First-principles data

1. RhCo₆Pd (space group Amm2, orthorhombic): PET-OMat-S (machine-learned potential) atomic volume 11.9 Å³/atom
2. Ca₂MgRuO₆ (space group C2/m, monoclinic), neutral vacant ruthenium site, cell size N_atoms = 40: PBEsol+DMFT maximum dynamically screened moment of a d shell in the paramagnetic state 1.404 μ_B, largest instantaneous d-shell moment m_inst 2.044 μ_B
3. TiTa₅C₃ (space group R3, rhombohedral), neutral vacant tantalum site (site 2 of 3), 36-atom supercell, referenced to the pure elements: r²SCAN+D3(BJ) formation energy 5.97 eV
4. AgAlSiTe₄ (space group I4̄, tetragonal): WC electron effective mass 0.45 m_0
5. Bi₄V₂O₁₁ (space group P1̄, triclinic), neutral vanadium-on-bismuth antisite (site 2 of 2), 34-atom supercell, referenced to the pure elements: BEEF-vdW (remark: doubtful: it includes the strain energy of another functional's geometry) formation energy -1.53 eV
6. Pd12InSb3 (space group P4/mmm), Sn substituting for Sb (site 1 of 2), 1 in 6: DFT-r2SCAN a-axis lattice constant 4.013 angstrom, c 16.02 angstrom, average distance from the impurity site to the 12 nearest atoms 2.830 angstrom, change in cell volume per atom -0.250 %
7. Ga3AlP2As2 (space group Pm), neutral Li interstitial, 32-atom cell, from the pure elements: SevenNet-l3i5 (machine-learned potential) formation energy -0.30 eV
8. TaP (space group I4₁md, tetragonal), sulfur-on-phosphorus substitution, 1 of 18 replaced: r²SCAN+rVV10 (remark: doubtful: it includes the strain energy of another functional's geometry) substitution energy -0.21 eV
9. Sr₃GeO₅ (space group I4/mcm, tetragonal), gallium-on-germanium substitution, 1 of 4 replaced: HSEsol calculated largest Eg near the Fermi energy 4.239 eV, calculated HOMO-LUMO energy gap ΔEHL 0.000 eV, total magnetization of the cell 1 μ_B, largest local spin magnetic moment μ_spin 0.248 μ_B
10. HfTa₃C₂ (space group P6₃/mmc, hexagonal), neutral vacant tantalum site (6-fold site), cell size N_atoms = 48: optPBE-vdW density of electronic states g(E) within roughly 0.4 eV on either side of the Fermi level 0.632 states/eV per atom
11. Mg₂ScTaO₆ (space group R3, rhombohedral), zirconium-on-scandium substitution, 1 of 4 replaced: r²SCAN+rVV10 calculated largest Eg near the Fermi energy 4.725 eV, calculated HOMO-LUMO energy gap ΔEHL 0.000 eV
12. In3Ga3As2Sb4 (space group Cm), neutral In-on-Sb antisite (next to 4 In), 36-atom cell, from the pure elements: DFT-r2SCAN (remark: doubtful) formation energy 1.39 eV
13. monoclinic Ag₂CO₃: SevenNet-0 (machine-learned potential) atomic volume 13.5 Å³/atom; vs experiment: volume = 12.57 Å³/atom (diffraction)
14. La4CSe3 (space group P2/c), (010) surface, 8.4 Å film: DFT-r2SCAN mean NN distance 2.749 angstrom, z_max − z_min of the slab's atomic positions 6.616 angstrom, minimum nearest-neighbour distance 2.453 angstrom
15. Li₅NBr₂ (space group Immm, orthorhombic), neutral bromine interstitial, cell size N_atoms = 40: DFT-r2SCAN largest atomic shift in the host crystal 1.418 angstrom
16. La₄Pd₂Ag₅ (space group P1̄, triclinic): r²SCAN+D3(BJ) density of electronic states g(E) within roughly 0.4 eV on either side of the Fermi level 0.646 states/eV per atom